| Formula | Symmetry | Case | Functional | Magnetic moment per atom [μ_B/atom] | experiment |
|---|---|---|---|---|---|
| TiCo2Ga | Fm-3m | +1.5% biaxial strain in the (001) plane | DFT (r2SCAN) | 0.3 | unstrained TiCo2Ga (Fm-3m): saturation moment per atom 0.1875 μB |